Compound  Space group  Method  Volume per atom [A^3/atom]  experimental value
rhombohedral KSn2SbTe4  R-3m  r2SCAN+rVV10  33.6  -
rhombohedral BiMnO3  R3c  r²SCAN  12.3  -
anti-CdI2-type Ti2O  P-3m1  r2SCAN+rVV10  12.0  -
trigonal Cs2ThBr6  P-3m1  r2SCAN+rVV10  37.6  -
tetragonal CaAg2Si2  I4/mmm  GGA-PBE  19.4  -
orthorhombic ordered Hf0.5Ti0.5O2  Pnc2  r²SCAN  11.3  -
hexagonal La3PtCd5  P-62m  GGA-PBEsol  25.0  -
HfMnRh2  Fm-3m  r²SCAN  15.6  -
LiSrBi2Br  Pmmn  r2SCAN+rVV10  28.8  -
tetragonal NaPdGe  P4/nmm  r²SCAN  20.8  -
monoclinic InGa2AsP2  C2  r2SCAN+rVV10  22.6  -
orthorhombic BaZnOS  Cmcm  r²SCAN  19.5  volume = 19.47 Å³/atom (240 K, diffraction)